Calculated properties

Ti2Mn2NiRuAl2 (space group P-4m2) was studied in BEEF-vdW, where its net magnetic moment μ equals 0.33 μB per atom.

Within HSE06, the (100) face of FePdNi4 (space group C2/m) (15.1 Å film) is found to have a net magnetic moment μ of 1.13 μB per atom.

Within optB86b-vdW, the (100) face of CoPtNi2 (space group I4/mmm) (9.0 Å film) is found to have a net magnetic moment μ of 0.91 μB per atom.

A (010) film of HfCo6Zn5 (about 12 Å thick ({110} on the underlying cubic axes), with In for the outermost Zn) was studied in HISS (remark: doubtful), where its net magnetic moment μ equals 0.82 μB per atom.

USbSe (space group P4/nmm) was studied in HSE06, where its net magnetic moment μ equals 0.94 μB per atom. Experiment gives USbSe (P4/nmm) a saturation moment per atom of 0.56 μB (5 K, spontaneous moment from easy-axis magnetisation).

The (001) surface of Pt8Ni (space group I4/mmm) (7.7 Å film) was studied in PBEsol, where its net magnetic moment μ equals 0.20 μB per atom.

NiGaSn2O6 (space group R3) was studied in r2SCAN+rVV10, where its net magnetic moment μ equals 0.16 μB per atom.

The (100) surface of KFeAgF6 (space group C2) (5.9 Å film) was studied in HSE06, where its net magnetic moment μ equals 0.44 μB per atom.

Within HSE06, Y4Mn3Re3Ni2Si8 (space group I-42m) is found to have a net magnetic moment μ of 0.58 μB per atom.

CrPS4 (space group C2/m) was studied in r2SCAN, where its net magnetic moment μ equals 0.50 μB per atom.

A 2D sheet of HfZrVS6 (space group Cm) (1 layer) was studied in LDA, where its net magnetic moment μ equals 0.11 μB per atom.

A thin film exposing the (11-20) face of NiF3 (about 10 Å thick, with Br for the outermost F) was studied in HSE06, where its net magnetic moment μ equals 0.38 μB per atom.

The (110) surface of Rh5CoAl4 (space group P4/mmm) (6.3 Å film) was studied in HSE06, where its net magnetic moment μ equals 0.32 μB per atom.

Within HISS, the (10-10) face of TaCrN (space group P31m) (8.7 Å film) is found to have a net magnetic moment μ of 0.87 μB per atom.

Within PBEsol, the (110) face of WIrCo2 (space group Cmcm) (9.1 Å film) is found to have a net magnetic moment μ of 0.31 μB per atom.

Within HSE06, a (101) film of EuRu2As2 (about 8 Å thick) is found to have a net magnetic moment μ of 1.57 μB per atom.

Within r2SCAN, CeTiGe (space group P4/nmm) is found to have a net magnetic moment μ of 0.85 μB per atom.

Within r2SCAN+rVV10, the (100) face of CaCo2Si2N (space group I4/mmm) (3.7 Å film) is found to have a net magnetic moment μ of 0.34 μB per atom.

Within HSE06, Sr2Co3O5 (space group Immm) is found to have a net magnetic moment μ of 0.70 μB per atom.

Within HSEsol, the (11-20) face of RhCoPt2 (space group R-3m) (4.0 Å film) (remark: doubtful: the cells may be in different spin or electronic states, so their differences needn't come from the stated change) is found to have a net magnetic moment μ of 1.11 μB per atom.

A thin film exposing the (001) face of Fe2AgS3 (about 11 Å thick, with Se for the outermost S) was studied in vdW-DF-cx (remark: doubtful), where its net magnetic moment μ equals 0.36 μB per atom.

The (100) face of CsVSe2 (space group C2/c) (10.5 Å film) was studied in HSE06, where its net magnetic moment μ equals 0.50 μB per atom.

Within OFR2, a thin film exposing the (10-11) face of Cr2Rh2C (about 9 Å thick (on the ordered crystal's own axes)) (remark: doubtful) is found to have a net magnetic moment μ of 0.17 μB per atom.

Within LDA, MnCoPt2Ni2 (space group P2/m) is found to have a net magnetic moment μ of 1.12 μB per atom.

Within HSE06, Fe4Pt3Co (space group P-1) is found to have a net magnetic moment μ of 2.01 μB per atom.

The (110) face of BaCuMnSe3 (space group Cmcm) (7.6 Å film) was studied in PBEsol, where its net magnetic moment μ equals 0.67 μB per atom.

Within HSEsol, a thin film exposing the (0001) face of Mn2Ga2Si (about 10 Å thick (on the ordered crystal's own axes), with In for the outermost Ga) is found to have a net magnetic moment μ of 1.39 μB per atom.

The (001) face of CrSbS3 (space group Pnma) (6.3 Å film) was studied in HSE12, where its net magnetic moment μ equals 0.60 μB per atom.

Within WC, the (100) face of SrVCoP2 (space group I-4m2) (5.7 Å film) is found to have a net magnetic moment μ of 0.33 μB per atom.

Within HSE06, the (010) surface of NiCu5 (space group Amm2) (3.8 Å film) is found to have a net magnetic moment μ of 0.11 μB per atom.

A 2D sheet of VMn3Te8 (space group R-3m) (1 layer) was studied in vdW-DF-C09, where its net magnetic moment μ equals 0.84 μB per atom.

A (100) film of Co3Pt4Ni2 (about 8 Å thick (on the ordered crystal's own axes), with Al for the outermost Pt) was studied in r2SCAN, where its net magnetic moment μ equals 0.92 μB per atom.